According to PBE+U, RbNiP3O9 [#188] has a maximum atom-resolved spin moment of 1.840 Bohr magnetons.

According to PBE+D3(BJ), MoReS3Te [P3m1] (at 0.5 GPa) has a ΔV/V_0 of -1.059 %.

According to LDA, ordered Ge0.25Si0.75 [#31] (-1.5% biaxial strain in the (001) plane) has a strain energy E_s of 4.978 meV atom⁻¹ and an average in-plane stress (σ_xx + σ_yy)/2 (tensile > 0) of -2.702 GPa.

At the r2SCAN level, ordered W0.5Mo0.5Se3 [#123] shows a crystal density of 5.262 g/cc, a mean nearest-neighbor separation of 2.453 angstrom, a unit cell dimension a of 4.915 angstrom, a c lattice constant of 9.843 angstrom and a ⟨d_NN⟩ (Se site, 2-fold coordination) of 2.459 angstrom.

According to PBE, Ta7TiC8 [#47] (-0.8% biaxial strain in the (001) plane) has a D(E) averaged from about 0.4 eV below to about 0.4 eV above E_F of 0.307 states/eV per atom, a strain energy E_s of 3.287 meV atom⁻¹ and an average in-plane stress (σ_xx + σ_yy)/2 (tensile > 0) of -5.684 GPa.

According to PBE+D3(BJ), germanium(IV) selenide [#164] has a volume of 22.2 Å3/atom.

According to PBE, Sr2HfGeO6 [#225] (on the lattice of Sr2HfSnO6) has a conduction-band effective mass of 0.34 m0.

At the PBEsol level, BaPbZr2O6 [#25] shows a frequency of the lowest Γ-point optical mode (negative values denote imaginary frequencies) of 44.14 cm-1, a mean high-frequency relative permittivity of 5.470 and a directionally averaged long-wavelength refractive index of 2.339.

According to PBEsol, ordered Hg0.25Zn0.75Se [#156] (on the lattice of HgZn3S4) has a calculated electronic band gap of 0.58 eV.

According to PET-OMat-S (machine-learned potential), BaAg2Al [R-3m] has a second-order elastic constant C44 of 9.35 GPa, a ν (Hill average) of 0.323, a polycrystalline longitudinal sound velocity of 3.279 km s⁻¹, a transverse acoustic velocity v_T in polycrystalline form of 1.677 km s⁻¹ and an elastic Debye temperature θ_D of 185.6 K.

At the HSE03 level, scandium orthotantalate [#15] (on the lattice of YTaO4) shows a calculated electronic band gap of 4.93 eV.

According to PBE, rock-salt AgCl [Fm-3m] has a volume of 22.1 Å3/atom. When it is measured, the volume is 21.33 Å³/atom (diffraction).

At the rev-vdW-DF2 level, Pt2InSb [#31] shows an enthalpy of formation of -0.30 eV atom⁻¹.

At the r2SCAN level, ordered In0.75Ga0.25Te0.875S0.125 [#38] (+1% uniaxial strain along [100]) shows a distance from S to its farthest first-shell neighbor of 2.500 angstrom and an avg. transverse strain ε_T of -0.261 %.

According to PBEsol, PbSi2C3 [#186] (-3% biaxial strain in the (11-20) plane) has a volume of 12.1 Å3/atom.

At the SevenNet-0 (machine-learned potential) level, WMo4As3P2 [Cm] (-1% biaxial strain in the (010) plane) shows a volume of 15.9 Å3/atom.